Calculated properties

1. IrPdNi2Si4 (Pm, monoclinic): PET-OMat-S (machine-learned potential) atomic volume 13 Å^3/atom
2. orthorhombic HfTiSi<sub>2</sub> (Pmc2<sub>1</sub>), -2.4% uniaxial deformation along [100]: DFT-PBEsol unit-cell parameter a 3.608 Å, lattice constant b 5.125 Å, lattice constant c 6.761 Å, calculated density 7.506 g/cc, avg. NN distance r<sub>NN</sub> 2.504 Å, shortest Hf nearest-neighbour distance 2.610 Å
3. Al2AsSb (P3m1): DFT (r2SCAN) electron effective mass 0.13 m₀
4. GaBCO, ultrathin sheet: DFT-PBEsol (remark: doubtful) valence band maximum below the vacuum level 6.0 eV
5. monoclinic Hg<sub>3</sub>ZnSe<sub>2</sub>TeS (Pm), (001) plane strained biaxially by +2%, remaining dimensions unchanged: MACE-MPA-0 (machine-learned potential) strain energy per atom 6.126 meV per atom, mean in-plane normal stress in the tension-positive convention 1.578 GPa
6. rhombohedral Al<sub>2</sub>Se<sub>3</sub> (R3), (0001) plane strained biaxially by +2.25%, remaining dimensions unchanged: PBE+D4 computed direct gap E<sub>g</sub>,dir 0.970 eV; vs measured: unstrained Al2Se3 (defect wurtzite, P63mc): band gap 3.1 eV (300 K)
7. rock-salt SiC (Fm-3m): GFN1-xTB (tight binding) total energy with respect to the R3m structure 825.2 meV per atom
8. tetragonal HfZr<sub>2</sub>Nb<sub>2</sub>N<sub>5</sub> (I4mm), 5 GPa: DFT-PBEsol volume strain ε<sub>V</sub> -1.625 %
9. monoclinic Sn<sub>2</sub>Pt<sub>2</sub>S<sub>7</sub>Se (Cm), +3% uniaxial deformation along [100]: optB88-vdW hole effective mass (harmonic mean over directions) 1.010 m₀
10. Ba3Cd2Sb4 (C2/m), +2% uniaxial strain along [010]: PET-OMat-S (machine-learned potential) atomic volume 36 Å^3/atom; vs measured: unstrained Ba3Cd2Sb4 (C2/m): volume 34.31 Å³/atom (120 K, diffraction)
11. NiBr<sub>2</sub>, ultrathin sheet, in the NiCl<sub>2</sub> lattice: PW91+U lowest q = 0 optical phonon frequency ν<sub>opt</sub> (minus sign if imaginary) 99.09 1/cm
12. trigonal CO<sub>2</sub> (P3<sub>2</sub>21), 2.5 GPa: GLLB-SC (remark: doubtful) hole effective mass (harmonic mean over directions) 1.924 m₀